DFT results

Formula; Space group; Case; Functional; Remark; Result; experimental value
spinel MgRh2O4; -; -; PET-OMat-S (machine-learned potential); -; volume 11.5 Å³ per atom; volume 11.08 Å³/atom (diffraction)
Fe3Co2Mn; P4/mmm; -; PET-OMat-S (machine-learned potential); without LO-TO splitting; highest zone-center phonon 287 cm⁻¹; -
PdIn4; Ccce; -; MS2; doubtful: it includes the strain energy of another functional's geometry; formation energy -0.20 eV per atom; -
MnRu6Al; P4/mmm; in the MnNi6Al lattice; GGA-PBEsol; -; "density of states within about 0.2 eV of the Fermi level 1.000 states/eV per atom; spin polarisation near the Fermi level 1.13 %; largest spin moment on one atom 0.664 μB"; -
SnSiO4; P-6m2; in the GeSiO4 lattice; DFT-LDA; -; "mean distance to the nearest neighbour 1.584 Å; mean distance from the Sn site to its 4 nearest neighbours 1.785 Å"; -
Na4RuIrO6; C2; pressurized to 4 GPa; PBE0@PBE; -; calculated band gap 1.65 eV; -
Mg3PbF8; Cmmm; -; GGA-PBE; -; "density 4.882 g/cm³; mean distance to the nearest neighbour 2.163 Å; lattice constant a 7.798 Å; lattice constant b 10.94 Å; lattice constant c 3.445 Å; mean distance from the Mg site to its 8 nearest neighbours 2.232 Å"; -
W2S3Se; Cm; -; PBE+D3(BJ); -; "density 8.358 g/cm³; mean distance to the nearest neighbour 2.426 Å; lattice constant a 12.40 Å; lattice constant b 3.188 Å; lattice constant c 5.515 Å; β of the conventional cell 98.40 °"; -
La4Hf3O12; R-3; -; GGA-PBEsol; -; electron effective mass 1.45 electron masses; -
SnSi7C8; Pm; +3% [010]/[100] shear strain; SevenNet-0 (machine-learned potential); -; "energy relative to the unstrained cell 3.392 meV/atom; shear stress 3.232 GPa"; -
Ni2GaAl3; Pmmm; pressurized to 3 GPa; PET-OMAD-S (machine-learned potential); -; volume 14.4 Å³ per atom; -
Bi2FeAlO6; R3; +1% biaxial strain in the (0001) plane; vdW-DF-cx; not the ground state; magnetic moment 0.50 μB per atom; -
CuCo3; P4/mmm; -; EAM (force field); without LO-TO splitting; highest zone-center phonon 310 cm⁻¹; -
Ga2LuAlO6; R3; uniaxial [0001] strain of +2%; GGA-PBE; -; mean transverse strain -0.377 %; -
aluminum antimonide; F-43m; -; DFT-LDA; -; "Poisson's ratio (Hill average) 0.276; Vickers hardness (empirical estimate) 4.478 GPa; longitudinal speed of sound in a polycrystal 4.724 km/s; transverse speed of sound in a polycrystal 2.630 km/s; elastic Debye temperature 284.4 K"; Poisson's ratio 0.268 (isotropic average of measured elastic constants), Knoop hardness 4 GPa, longitudinal speed of sound 4.85 km/s (298 K), transverse speed of sound 2.84 km/s, Debye temperature 292 K (referred to 0 K)
AlB4N5; Fmm2; -; DFT-LDA; -; calculated smallest direct gap 2.885 eV; -
TiZr2HfSi4; Pmm2; -; LDA (VWN); -; density of states within about 0.2 eV of the Fermi level 0.453 states/eV per atom; -
NiSi2; Fm-3m; +1% biaxial strain in the (001) plane; BLYP; -; volume 14.4 Å³ per atom; unstrained NiSi2 (Fm-3m): volume 13.17 Å³/atom (diffraction)
rutile TiO2; P42/mnm; -; PET-OMat-S (machine-learned potential); -; volume 10.7 Å³ per atom; volume 10.41 Å³/atom (diffraction)
Zn7S5Se2; R3m; -; GGA-PBEsol; -; volume 20.1 Å³ per atom; -
MoSiC2; R3m; -; GGA-PBEsol; -; "density 5.352 g/cm³; mean distance to the nearest neighbour 1.924 Å; lattice constant a 3.092 Å; lattice constant c 16.65 Å; mean distance from the Mo site to its 4 nearest neighbours 2.039 Å"; -
Mg2ZnCdO4; P-4m2; ε = +2% along [110], all other strain components zero; PBE+D3; doubtful; hole mass (harmonic mean over directions) 0.681 m_e; -
inverse spinel cobalt orthotitanate; Imma; -; PBE+U; -; largest spin moment on one atom 2.670 μB; Co2TiO4 (alloy, Fd-3m): ordered moment 2.11 μB (for Co, 1.6 K, neutron powder diffraction)
In3GaTe3Se; Immm; uniaxial [100] strain of +2.4%; GGA-PBEsol; -; volume 27.5 Å³ per atom; -
rock salt titanium mononitride; -; ε = +3% along [001], all other strain components zero; GGA-PBEsol; -; "mean distance to the nearest neighbour 2.103 Å; shortest distance from Ti to its first shell of neighbours 2.103 Å; longest distance from Ti to its first shell of neighbours 2.166 Å"; -
magnesium metagermanate; R32; pressurized to 4 GPa; GGA-PBE; -; volume 9.8 Å³ per atom; MgGeO3 (C2/c) at ambient pressure: volume 10.88 Å³/atom (293 K, diffraction)
WCrN; P4/nmm; +1% uniaxial strain along [110]; GGA-PBE; -; "density of states within about 0.2 eV of the Fermi level 0.520 states/eV per atom; energy relative to the unstrained cell 1.648 meV/atom; uniaxial stress, positive in tension 5.361 GPa"; -
HfSi2GeO8; P2/m; -; GGA-PBE; -; "density 6.282 g/cm³; mean distance to the nearest neighbour 1.844 Å; lattice constant a 4.453 Å; lattice constant b 2.888 Å; lattice constant c 8.950 Å; β of the conventional cell 90.89 °"; -
TaNb3C4; Pmmm; uniaxial [001] strain of -1.5%; r²SCAN; -; volume 11.1 Å³ per atom; -
Nb6As5P; C2; -; PET-OMAD-S (machine-learned potential); -; volume 16.9 Å³ per atom; -
AIS; R3m; -; GGA-PBEsol; -; formation energy -0.37 eV per atom; -
Pb2NbTiO6; I4mm; -; GGA-PBEsol; -; formation energy -2.25 eV per atom; -